DFT results

Calculations on LaTeCl (P4/nmm, tetragonal) with DFT-PBEsol (remark: doubtful: two programs disagree under PBEsol) yield a direction-averaged hole mass mh (harmonic mean) of 0.698 m₀. With PBE+SOC, we obtain for HfSiSe (P4/nmm, tetragonal) ((001) in-plane biaxial strain of +2%, no out-of-plane cell relaxation) a calculated E_gap of 0.00 eV. With revPBE, we obtain for a two-dimensional crystal of WS2 (in-plane εxx = εyy = -2%) (remark: without LO-TO splitting) an ω_max(Γ) of 432 cm-1. With DFT (r2SCAN), we obtain for RhNiCuAl3 (Cmcm) an atomic volume of 12.9 A^3/atom. Calculations on Li2MnF6 (P42/mnm, tetragonal) with PET-OMat-S+D3(BJ) (machine-learned potential) yield a c44 of 31.36 GPa, a Hill-averaged Poisson ratio of 0.263, a polycrystalline longitudinal elastic wave velocity vl of 5.514 km s⁻¹, an aggregate shear-wave velocity VS of 3.126 km s⁻¹ and a ΘD (elastic) of 474.1 K. Calculations on matlockite-type PbFBr with DFT-PBEsol yield an atomic volume of 21.6 A^3/atom. Experimentally, it has a volume of 22.10 Å³/atom (diffraction). Calculations on NiAg2 (Immm) with DFT (r2SCAN) (remark: doubtful) yield an average DOS within approximately ±0.2 eV of the Fermi level of 0.553 states/eV per atom. With PET-OMat-S (machine-learned potential), we obtain for LiFeAsO4 (I-4) a bulk modulus of 52 GPa. Calculations on a two-dimensional crystal of SnSb2Te4 (in-plane εxx = εyy = +1.5%) with DFT-PBE yield an ionization potential of 5.07 eV. Calculations on Zr2CN (P4mm, tetragonal) with DFT-PBE yield a lattice constant a of 3.290 Å, a lattice constant c of 13.96 Å, a D_calc of 6.875 g/cm3 and an average nearest-neighbour interatomic distance of 2.306 Å. With HSE06@PBE, we obtain for a two-dimensional crystal of InS a calculated minimum direct energy gap of 2.493 eV. Calculations on Ni2Cu3 (R-3m, rhombohedral) with DFT-PBEsol yield a calculated E_gap of 0.00 eV. Calculations on Ba2ZrTiO6 (Fm-3m, cubic) (under an applied pressure of 5 GPa) with PET-OMAD-S+D3(BJ) (machine-learned potential) yield an atomic volume of 12.9 A^3/atom. Calculations on Ti3Cu2Ru (Pmmn, orthorhombic) with MACE-MPA-0 (machine-learned potential) yield a VRH shear modulus G of 57.56 GPa, a Hill-averaged Young's modulus of 151.7 GPa, a Hill-averaged Poisson ratio of 0.317, a polycrystalline longitudinal elastic wave velocity vl of 5.521 km s⁻¹, an aggregate shear-wave velocity VS of 2.856 km s⁻¹ and a ΘD (elastic) of 389.6 K. With SevenNet-0 (machine-learned potential), we obtain for LiAg2H6 (P321) (remark: doubtful: it relaxed to a cell whose proportions differ from the given one's by over 8%) a lowest optical phonon frequency at Γ (imaginary shown as negative) of -592.3 cm-1. With DFT-PBEsol, we obtain for Zr4CBi4 (I4/mmm, tetragonal) an atomic volume of 31.5 A^3/atom. Calculations on InGaAl2O6 (R3, rhombohedral) (-1.5% axial strain in the [11-20] direction) with DFT-PBE yield a calculated E_gap of 2.90 eV. Calculations on CuNiAuZn (F-43m, cubic) (in the PdNiAuZn lattice) with DFT-PBEsol yield an average DOS within approximately ±0.2 eV of the Fermi level of 0.469 states/eV per atom, a ⟨vF⟩ of 7.185 10⁵ m/s and a highest spin magnetic moment among all atomic sites of 0.000 μ_B. With DFT-PBEsol, we obtain for ordered Hf0.5Zr0.5O2 (Pc, monoclinic) (under biaxial strain of -0.5% in the (010) plane) a calculated minimum direct energy gap of 3.836 eV. With DFT (LDA), we obtain for In2TaNbO8 (I-4m2, tetragonal) an effective mass of electrons of 0.67 m₀. With MACE-MPA-0 (machine-learned potential), we obtain for HfZn3 (I4/mmm) a c44 of 61.98 GPa, a Hill-averaged Poisson ratio of 0.293, a polycrystalline longitudinal elastic wave velocity vl of 4.225 km s⁻¹, an aggregate shear-wave velocity VS of 2.287 km s⁻¹ and a ΘD (elastic) of 298.7 K. With r2SCAN+D3(BJ), we obtain for Te (P4/mmm, tetragonal) a bulk modulus of 58 GPa. When Te (P3221) is measured, the bulk modulus is 19 GPa. With DFT-PBEsol, we obtain for Ag3Cu3SnSb (Pmm2, orthorhombic) (under an applied pressure of 16 GPa) an average DOS within approximately ±0.2 eV of the Fermi level of 0.208 states/eV per atom. Calculations on NbW2MoSe8 (P-6m2, hexagonal) (under biaxial strain of -4.5% in the (0001) plane) with GFN1-xTB (tight binding) yield an atomic volume of 17.4 A^3/atom.